Computed values

demicheleite-(Cl) (BiSCl) (Pnma), +0.5% biaxial strain in the (001) plane; r²SCAN+D3(BJ); mean atomic volume 25.8 Å³/atom [lab value: unstrained BiSCl (Pnma): volume = 25.33 Å³/atom (diffraction)]